First-principles data

PBEsol gives TiV2MoO6 (space group R3) (+2.4% (11-20) biaxial strain) a cell volume per atom of 10.1 A^3/atom.
Experimentally, TiPdGe (P-62m) has a volume of 15.52 Å³/atom (293 K, diffraction). HSE06 predicts that TiPdGe (space group P-62m) has a cell volume per atom of 15.4 A^3/atom.
Measurements on TaN (P-62m) find a volume of 11.34 Å³/atom (diffraction). optB88-vdW predicts that TaN (space group P-62m) has a cell volume per atom of 11.4 A^3/atom.
PBEsol predicts that Ti2ZnGe3 (space group Amm2) has a cell volume per atom of 15.3 A^3/atom.
LDA gives MgAg2TiS4 (space group I-42m) a cell volume per atom of 21.2 A^3/atom.
PBEsol gives InBN2 (space group P-4m2) a cell volume per atom of 9.9 A^3/atom.
optB88-vdW predicts that ScAuIn5 (space group P4/mmm) has a cell volume per atom of 24.5 A^3/atom.
LDA gives thortveitite-type scandium digermanate a cell volume per atom of 12.0 A^3/atom.
LDA predicts that ZrAlSe (space group P4/nmm) has a cell volume per atom of 18.9 A^3/atom.
r2SCAN predicts that Al2BP2As (space group I-4m2) (+2% uniaxial strain along [100]) has a cell volume per atom of 18.3 A^3/atom.
PBEsol predicts that Al3In3P4As2 (space group P3m1) has a cell volume per atom of 23.7 A^3/atom.
r2SCAN predicts that ordered Sn0.25Si0.25Ge0.5 (space group P-4m2) (under 0.5 GPa pressure) has a cell volume per atom of 24.6 A^3/atom.